First-principles data

When CsW3Br3Cl4 [R3] is calculated with HSE06, the calculated band gap is 4.2 eV. In the lab, CdAl2S4 (I-4) shows a band gap of 3.82 eV (single crystal, 295 K, transmittance and reflectance). We ran HSE06 on spinel cadmium aluminum sulfide and found that its calculated band gap is 3.5 eV. We ran HSE06 on NbTeI [R3m] and found that its calculated band gap is 1.0 eV. In the lab, PdSeS (PdS2 type) shows a band gap of 0.65 eV. We ran HSE06 on PdSeS [P2_12_12_1] and found that its calculated band gap is 0.8 eV. We ran r²SCAN+rVV10 on CsInSb4 [C2/c] and found that its calculated band gap is 1.2 eV. We ran HSE06 on Mg3BeSe4 [I-42m] and found that its calculated band gap is 3.7 eV. We ran r²SCAN+U on Cs3Cu5O4 [P2_1] and found that its calculated band gap is 2.3 eV. We ran r2SCAN on Li2Ru12Rh3Pd3 [P-6m2] and found that its calculated band gap is 0.0 eV. When Nb2V2O5 [C2/m] is calculated with r²SCAN+U, the calculated band gap is 0.5 eV. We ran DD-r²SCANH with spin-orbit coupling on Be4GeTe5 [P3m1] and found that its calculated band gap is 1.4 eV. When Li2TaNbRh2In2 [P-4m2] is calculated with HSEsol, the calculated band gap is 1.3 eV. When Zn2I5Cl [C2] is calculated with HSEsol, the calculated band gap is 3.0 eV. When Ni2TeS3 [P4_332] is calculated with r²SCAN+rVV10, the calculated band gap is 0.0 eV. We ran HSE06 on Lu2GeI2 [R-3m] and found that its calculated band gap is 0.6 eV. When Sc2Ge2Se5 [P-3m1] is calculated with r²SCAN+rVV10, the calculated band gap is 0.9 eV. When ScNiZnSn [F-43m] is calculated with PBEsol, the calculated band gap is 0.0 eV. When Mo2CF2 [P-3m1] is calculated with HSE06, the calculated band gap is 1.9 eV. Experiment gives BiTaO4 (P-1) a band gap of 2.77 eV (powder, UV-visible diffuse reflectance). We ran an optimally tuned hybrid with spin-orbit coupling on BiTaO4 [P-1] and found that its calculated band gap is 4.0 eV. When UMgAsN [P4/nmm] is calculated with HSE06, the calculated band gap is 0.6 eV. We ran DD-RSH-CAM on MgAlF5 [Immm] and found that its calculated band gap is 14.3 eV. When ZnGeTe2 [P3m1] is calculated with HSE06, the calculated band gap is 1.5 eV. Measurements on Ta3Ge (phase not stated) find a band gap of 0 eV (a metal, no gap). When β-Ta3Ge is calculated with r2SCAN, the calculated band gap is 0.0 eV. When LiZr4S7 [P-3m1] is calculated with r²SCAN+rVV10, the calculated band gap is 0.0 eV. Experiment gives CdTe2 (Pa-3) a band gap of 1.08 eV (film, indirect gap). We ran HSE06 on CdTe2 [Pnnm] and found that its calculated band gap is 0.5 eV. We ran HSE06 on Zn2(NH2)Br3 [C2] and found that its calculated band gap is 4.5 eV. We ran PBEsol on Sc3ZnN [Pm-3m] and found that its calculated band gap is 0.0 eV. We ran r2SCAN on AlRhO3 [P6_3/mmc] and found that its calculated band gap is 2.2 eV. When lizardite (Mg3Si2O5(OH)4) [P31m] is calculated with HSE06, the calculated band gap is 6.3 eV. In the lab, BaZn(BO3)F (P-6) shows an optical gap of 5.56 eV (UV cut-off). When BaZn(BO3)F [P-6] is calculated with PBEsol, the calculated band gap is 3.7 eV. We ran HSE06 on RuOsSi3 [Pbcn] and found that its calculated band gap is 1.2 eV. When ZnIn2SnAs4 [I-4] is calculated with HSE06, the calculated band gap is 0.4 eV. We ran HSE06 on La2O2(O2) [C2/m] and found that its calculated band gap is 5.3 eV.